TASK predicts that FePt3 (space group P63/mmc) has a calculated electronic band gap of 0.0 eV.
N12 predicts that the (010) surface of orthorhombic ReUB4 (space group Cmmm, no. 65) (9.3 Å thick film) has a calculated electronic band gap of 0.0 eV.
rVV10 predicts that a sheet of monoclinic ReMoTiS6 (space group Cm, no. 8) (layer count 1) has a calculated electronic band gap of 0.0 eV.
DFT-HSE06 predicts that orthorhombic Ag3Au4La2 (space group Fmmm, no. 69) has a calculated electronic band gap of 0.0 eV.
HISS gives the (100) surface of monoclinic LaBS3 (space group P21/m, no. 11) (20.1 Å thick film) a calculated electronic band gap of 2.9 eV. In experiments on bulk LaBS3 (Pna21), the band gap is 3.18 eV.
DFT-HSE06 gives the (010) surface of Mg2SiO4 (space group Fddd) (4.7 Å film) a calculated electronic band gap of 5.2 eV. Experimentally, bulk Mg2SiO4 (forsterite, Pnma) has a band gap of 8.7 eV (300 K, normal-incidence specular reflectance).
DFT-HSE06 predicts that MgCd2S2Te (space group P3m1) has a calculated electronic band gap of 1.0 eV.
DFT-HSE06 gives rhombohedral AgPd2RhSc4 (space group R-3m, no. 166) a calculated electronic band gap of 0.0 eV.